First-principles data

NaCl-type cerium nitride; r2SCAN+rVV10; lattice parameter a 5.058 Å; vs experiment: a = 5.01 Å (NaCl type)
GaNb4S8 (F-43m); r²SCAN; V/N 19.4 Å^3/atom; vs experiment: volume = 19.14 Å³/atom (293 K, diffraction)
Zn2Te3O8 (C2/c); r2SCAN0; lattice parameter a 12.645 Å; cell parameter along the b axis 5.161 Å; unit-cell edge length c 11.793 Å; beta 99.61 deg; vs experiment: a = 12.673 Å (powder X-ray diffraction, on the paper's own axes)
spinel cadmium chromium sulfide; r²SCAN; lattice parameter a 10.291 Å; vs experiment: a = 10.21 Å (spinel)
α-quartz-type GaAsO4 (P3121); MS2; bulk modulus 36 GPa
L10 iron platinum; PET-OMATPES (a learned potential that was trained on r2SCAN), at its own relaxed structure and not DFT's; V/N 13.9 Å^3/atom; vs experiment: volume = 13.70 Å³/atom (diffraction)
TiAu2 (I4/mmm); HSE; spin magnetic moment of Ti 0.80 μ_B
siderite (FeCO3) (R-3c); r2SCAN+D4; orientation-averaged shear modulus G 47.7 GPa; Young's modulus (isotropic average) 127 GPa; isotropic Poisson's ratio 0.334; elastic stiffness c11 233 GPa; elastic stiffness c12 123 GPa; elastic stiffness c13 85.2 GPa; vs experiment: shear modulus = 51 GPa (siderite, isotropic polycrystalline average), Poisson's ratio = 0.32 (siderite, isotropic polycrystalline average), C11 = 229 GPa (by Brillouin spectroscopy), C12 = 112 GPa (by Brillouin spectroscopy), C13 = 75 GPa (by Brillouin spectroscopy); FeCO3 (siderite, R-3c): Young's modulus = 125 GPa (film, 298 K, average, polycrystalline corrosion scale grown on carbon steel, Vickers micro-indentation)
CrF$_2$ (chromium(II) fluoride) (P2$_1$/c); optB88-vdW; E$_{form}$ -2.41 eV/atom; vs experiment: formation enthalpy = -780.7 kJ/mol, or -2.697 eV/atom (298.15 K, critical assessment of measured equilibria)
YAG (YAG) (Ia$\bar{3}$d); vdW-DF3-opt2; elastic stiffness c33 318 GPa; elastic stiffness c44 108 GPa; elastic stiffness c66 108 GPa; vs experiment: C44 = 115 GPa (ultrasonic velocities)
chalcopyrite cadmium germanium phosphide (I$\bar{4}$2d); PBE0; calculated E$_g$^dir 2.31 eV; vs experiment: band gap = 1.8 eV (chalcopyrite, 298 K)
Ag$_2$NbS$_8$P$_2$ (Pnma); revTPSS (remark: it relaxed far from the starting structure); E$_{form}$ -0.37 eV/atom
ErPdSb (F-43m); GGA-PBEsol; elastic stiffness c33 164 GPa; elastic stiffness c44 54.3 GPa; elastic stiffness c66 54.3 GPa
cubic potassium manganese fluoride; rev-vdW-DF2; bulk modulus 67 GPa; vs experiment: bulk modulus = 64.89 GPa (perovskite, single crystal, 298 K, adiabatic, ultrasonic pulse)
2H-molybdenum diselenide (P6$_3$/mmc); r2SCANh; bulk modulus 36 GPa; vs experiment: bulk modulus = 45.7 GPa (2H, high-pressure X-ray diffraction)
zinc-blende InAs (F-43m); PBEsol, Reuss's bound at 300 K, on the crystal relaxed again in that; bulk modulus 54 GPa; vs experiment: bulk modulus = 59.2 GPa (4-coordinated)